PBEsol gives Pd5SnGe (palladium tin germanide) (space group P4/mmm) a density of states within about 0.2 eV of the Fermi level of 0.166 states/eV per atom, a shear modulus (Hill average) of 67.90 GPa, a Young's modulus (Hill average) of 180.4 GPa, an elastic constant C11 of 243.4 GPa, an elastic constant C12 of 149.3 GPa and an elastic constant C13 of 134.8 GPa.
HSE06 gives Mo6RuAl (space group Pm-3) a formation energy of 0.0 eV per atom.
optB88-vdW gives Mg3Sr (space group Fm-3m) a volume of 28 Å³ per atom.
PET-OMAD-S (machine-learned potential) predicts that AlPS4 (space group I-4) (-2% biaxial strain in the (001) plane) has an energy relative to the unstrained cell of 1.111 meV/atom and a mean in-plane stress, positive in tension of -0.396 GPa.
MGGAC gives Cs2Li2SSe (space group P4mm) a calculated smallest direct gap of 3.168 eV.
r2SCAN+rVV10 predicts that HgMn3Se3Te (space group P3m1) (remark: not the ground state) has a hole mass (harmonic mean over directions) of 0.189 m_e and a largest spin moment on one atom of 4.556 μB.
r²SCAN predicts that CaSc2Pt3 (space group P4/mmm) (remark: doubtful) has a resistivity at 300 K of 9 μΩ cm.
vdW-DF-cx gives Al4BSb5 (space group Imm2) (remark: doubtful: it includes the strain energy of another functional's geometry) a formation energy of 0.1 eV per atom.
HSE06 gives intermetallic VPt3 (space group Pm-3m) a volume of 15 Å³ per atom. As measured, it has a volume of 14.59 Å³/atom (diffraction).
r²SCAN gives Sc3In3Al2N8 (scandium indium aluminum nitride) (space group P2/m) a density of 6.026 g/cm³, a mean distance to the nearest neighbour of 2.181 Å, a lattice constant a of 5.437 Å, a lattice constant b of 6.322 Å, a lattice constant c of 5.489 Å and a β of the conventional cell of 109.5 °.
r2SCAN+D3(BJ)-ATM predicts that Rb4I3BrF4 (space group Amm2) (+1.5% uniaxial strain along [001]) (remark: without LO-TO splitting) has a highest zone-center phonon frequency of 256 cm⁻¹.
PBEsol predicts that PtCuPS2 (space group Cmc21) has a lattice constant a of 3.679 Å, a lattice constant b of 15.52 Å, a lattice constant c of 5.692 Å, a density of 7.231 g/cm³ and a mean distance to the nearest neighbour of 2.214 Å.
MACE-MPA-0 (machine-learned potential) gives AgAlSeTe (space group Cc) a volume of 28 Å³ per atom.
MACE-MPA-0 (machine-learned potential) predicts that intermetallic Ti2TaAl5 (space group Pmmm) has a formation energy of -0.4 eV per atom.
Stillinger-Weber (force field) gives CdHg3TeSSe2 (space group Amm2) (remark: without LO-TO splitting) a highest zone-center phonon frequency of 324 cm⁻¹.
PBEsol predicts that GeS2 (space group P3_121) (-0.75% biaxial strain in the (0001) plane) has a volume of 22 Å³ per atom. As measured, unstrained GeS2 (I-42d) has a volume of 22.88 Å³/atom (diffraction).
PET-OMat-S (machine-learned potential) gives Sr4GeTe5 (space group I4/mmm) a shear modulus (Hill average) of 19.81 GPa, a Young's modulus (Hill average) of 49.48 GPa, an elastic constant C11 of 58.04 GPa, an elastic constant C12 of 29.49 GPa, an elastic constant C13 of 10.43 GPa and an elastic constant C33 of 78.51 GPa.
r²SCAN gives brownmillerite-type Sr2In2O5 (+2.4% biaxial strain in the (100) plane) (remark: without LO-TO splitting) a highest zone-center phonon frequency of 638 cm⁻¹.
PET-OMat-S (machine-learned potential) predicts that Mg2Cd2S3Se (space group R3m) has a volume of 25 Å³ per atom.
OFR2 predicts that Sn2PtSe3S3 (space group P1) has a hole mass (harmonic mean over directions) of 0.492 m_e.
PBEsol gives intermetallic Ti5Ga (space group Cmmm) (remark: without LO-TO splitting) a highest zone-center phonon frequency of 258 cm⁻¹.
evGW0@r2SCAN predicts that LaSeO3F (space group P-1) has a calculated smallest direct gap of 7.639 eV.
WC predicts that SbGaF6 (space group R-3) has an elastic constant C12 of 10.39 GPa.
TM predicts that Ti2Te (titanium telluride) (space group I4/mmm) has a formation energy of -0.5 eV per atom.
PBEsol gives K2Tl2Se3S (space group Fmm2) a formation energy of -0.6 eV per atom.
LDA gives ZnIn2GeN4 (space group I-42m) a lowest optical phonon at the zone centre (negative if imaginary) of 135.8 cm⁻¹.
TM gives Ca3GeO5 (space group P-43m) a volume of 14 Å³ per atom.
r²SCAN predicts that Sc2HfO5 (space group C2/c) has a static dielectric constant of 20.
AM05 predicts that K2CdSnBr6 (potassium cadmium tin bromide) (space group R3) has a mean electron effective mass of 0.39 electron masses.
r²SCAN predicts that intermetallic Ta2Ni (space group I4/mmm) has a density of 15.09 g/cm³, a mean distance to the nearest neighbour of 2.688 Å, a lattice constant a of 2.785 Å, a lattice constant c of 11.94 Å and a mean distance from the Ni site to its 12 nearest neighbours of 2.720 Å.
LDA predicts that Ta2CTe2 (space group R-3m) (remark: without LO-TO splitting) has a highest zone-center phonon frequency of 593 cm⁻¹.
HSE06 gives PtZn2Au (space group P4/mmm) a density of states within about 0.4 eV of the Fermi level of 0.230 states/eV per atom and a highest zone-centre vibration of the computed cell of 195.1 cm⁻¹.